DFT results

We ran PET-OMat-S (machine-learned potential) on γ-Si3N4 (Fd-3m) (+1% biaxial strain in the (001) plane) and found that its atomic volume is 8.5 Å³ per atom. In the lab, unstrained Si3N4 (P63/m) shows a volume of 10.39 Å³/atom (150 K, diffraction). We ran r²SCAN on Ag and found that its atomic volume is 17.4 Å³ per atom. Experiment gives it a volume of 17.05 Å³/atom (293 K, diffraction).